{"formula": "AlTiAs2", "sg": "P-4m2", "xc": "BLYP", "DOS within ~0.2 eV of E_F [states/eV per atom]": 0.858, "mean magnitude of the group velocity on the Fermi surface [10⁵ m/s]": 1.700, "spin polarization around the Fermi energy [%]": 88.92, "maximum local spin moment [Bohr magnetons]": 0.873}
{"formula": "TiCo2RuSi8", "sg": "Pmmm", "case": "constrained to the RuCo2NiSi8 lattice", "xc": "DFT-LDA", "DOS within ~0.4 eV of E_F [states/eV per atom]": 0.499}
{"formula": "orthorhombic tridymite (SiO2)", "sg": "C2221", "case": "+2.4% uniaxial strain along [100]", "xc": "DFT-LDA", "computed direct band gap [eV]": 5.790, "measured": "unstrained SiO2 (P42/mnm): optical gap 8.75 eV (single crystal, 290 K, optical absorption threshold)"}
{"formula": "Al4PSb3", "sg": "Pmm2", "case": "-1% biaxial strain in the (001) plane", "xc": "GGA-PBEsol", "lowest zone-center optical phonon frequency (negative if imaginary) [1/cm]": 54.70}
{"formula": "zinc blende gallium nitride", "xc": "rev-vdW-DF2", "cell volume per atom [Å³ per atom]": 11.6, "measured": "GaN (P63mc): volume 11.52 Å³/atom (diffraction)"}
{"formula": "SnCuF6", "sg": "R-3", "xc": "revPBE", "cell volume per atom [Å³ per atom]": 14.6, "measured": "volume 13.12 Å³/atom (diffraction)"}
{"formula": "CsCNSe", "sg": "Pnma", "xc": "MACE-MPA-0 (machine-learned potential)", "heat of formation [eV/atom]": -0.44}
{"formula": "Ba4GaTaO8", "sg": "C2/m", "case": "+2.4% uniaxial strain along [100]", "xc": "GGA-PBEsol", "remark": "doubtful", "directionally averaged hole effective mass (harmonic mean) [m_0]": 3.075}
{"formula": "AgAu4Al", "sg": "P-6m2", "xc": "GGA-PBEsol", "cell volume per atom [Å³ per atom]": 16.9}
{"formula": "Sn2Ni5Pd", "sg": "Pmm2", "case": "constrained to the PdAg5Sn2 lattice", "xc": "rSCAN", "magnetic moment per atom [Bohr magnetons per atom]": 0.33}
{"formula": "TaSiC2", "sg": "P-4m2", "xc": "WC", "computed bandgap energy [eV]": 0.00}
{"formula": "alpha-chromium", "xc": "DFT-LDA", "remark": "doubtful", "DOS within ~0.2 eV of E_F [states/eV per atom]": 0.686, "mean magnitude of the group velocity on the Fermi surface [10⁵ m/s]": 5.575}
{"formula": "TaSbO5", "sg": "Cmcm", "xc": "GGA-PBE", "remark": "doubtful", "directionally averaged hole effective mass (harmonic mean) [m_0]": 1.586}
{"formula": "Sc3Al2N5", "sg": "R-3m", "case": "+1.2% biaxial strain in the (0001) plane", "xc": "GGA-PBEsol", "cell length a [Å]": 3.095, "lattice constant c [Å]": 36.93, "D_calc [g/cm³]": 4.209, "average distance from each atom to its closest neighbor [Å]": 2.151, "shortest bond length from Sc to its first coordination sphere [Å]": 2.208, "longest Sc bond length in the first coordination shell [Å]": 2.212}
{"formula": "GeSb2Se2Te2", "sg": "I-4m2", "xc": "TPSS", "remark": "doubtful: it includes the strain energy of another functional's geometry", "heat of formation [eV/atom]": -0.08}
{"formula": "Ag3Cu3In2", "sg": "Pm", "xc": "DFT-LDA", "cell volume per atom [Å³ per atom]": 15.3}
{"formula": "RbV3O8", "sg": "P21/m", "xc": "PBE+U", "maximum local spin moment [Bohr magnetons]": 0.000}
{"formula": "Nb3HfN4", "sg": "Imm2", "case": "under biaxial strain of +1% in the (100) plane", "xc": "PET-OMat-S (machine-learned potential)", "elastic strain energy [meV/atom]": 4.035, "average of the two in-plane principal stresses (tension taken as positive) [GPa]": 5.754}
{"formula": "SnCuAg2", "sg": "Pmn21", "xc": "GGA-PBEsol", "longest Cu bond length in the first coordination shell [Å]": 2.945}
{"formula": "K2PdCl4", "sg": "P4/mmm", "case": "+1.2% biaxial strain in the (100) plane", "xc": "GGA-PBEsol", "remark": "doubtful", "directionally averaged hole effective mass (harmonic mean) [m_0]": 2.775}
{"formula": "Bi2Rb", "sg": "Fd-3m", "xc": "revPBE+D3(BJ)", "remark": "doubtful", "DOS within ~0.2 eV of E_F [states/eV per atom]": 0.672}
{"formula": "titanium dioxide", "sg": "Fm-3m", "case": "constrained to the ZrO2 lattice", "xc": "GGA-PBE", "computed bandgap energy [eV]": 0.99, "measured": "unstrained TiO2 (phase not stated): band gap 3.0 eV (298 K)"}
{"formula": "HfGeNb2O8", "sg": "Pmm2", "xc": "rVV10", "cell volume per atom [Å³ per atom]": 11.4}
{"formula": "Ti7CoSi8", "sg": "Pm", "xc": "r²SCAN", "remark": "doubtful: it includes the strain energy of another functional's geometry", "heat of formation [eV/atom]": -0.65}
{"formula": "Al2Ba3Si2", "sg": "Immm", "xc": "r²SCAN", "DOS within ~0.2 eV of E_F [states/eV per atom]": 0.444}
{"formula": "tetragonal barium titanate", "sg": "P4mm", "case": "under biaxial strain of -1% in the (110) plane", "xc": "BLYP", "remark": "doubtful: it relaxed to a cell whose proportions differ from the given one's by over 8%", "computed direct band gap [eV]": 2.383, "measured": "unstrained BaTiO3 (tetragonal, P4mm): smallest direct gap 3.05 eV (single crystal, 298 K, from k^2 extrapolation, optical absorption edge)"}
{"formula": "ordered Sb2Se1.5Te1.25S0.25", "case": "2D slab", "xc": "DFT-LDA", "cell length a [Å]": 4.046, "cell length b [Å]": 11.29, "average distance from each atom to its closest neighbor [Å]": 2.735, "thickness t measured between outermost atomic centres [Å]": 11.33, "shortest bond length from Te to its first coordination sphere [Å]": 2.830, "longest Te bond length in the first coordination shell [Å]": 3.277}
{"formula": "Cs2LaTa2O8", "sg": "P4/mmm", "case": "+1.6% uniaxial strain along [100], other dimensions held", "xc": "GGA-PBE", "average distance from each atom to its closest neighbor [Å]": 2.321, "shortest bond length from Cs to its first coordination sphere [Å]": 3.276, "longest Cs bond length in the first coordination shell [Å]": 3.392}
{"formula": "ordered CdS0.75Se0.25", "sg": "Cm", "case": "under biaxial strain of -1.5% in the (001) plane", "xc": "GGA-PBE", "longest S bond length in the first coordination shell [Å]": 2.585, "out-of-plane strain normal to (001) [%]": 1.694}
{"formula": "molybdenum phosphide", "sg": "P-6m2", "xc": "GGA-PBEsol", "cell volume per atom [Å³ per atom]": 14.1, "measured": "volume 14.35 Å³/atom (diffraction)"}
{"formula": "MoVSi4", "sg": "F222", "xc": "GGA-PBEsol", "DOS within ~0.2 eV of E_F [states/eV per atom]": 0.537}
{"formula": "KLaC2O6", "sg": "Cm", "xc": "PET-MAD-S 1.6 (machine-learned potential)", "cell volume per atom [Å³ per atom]": 13.4}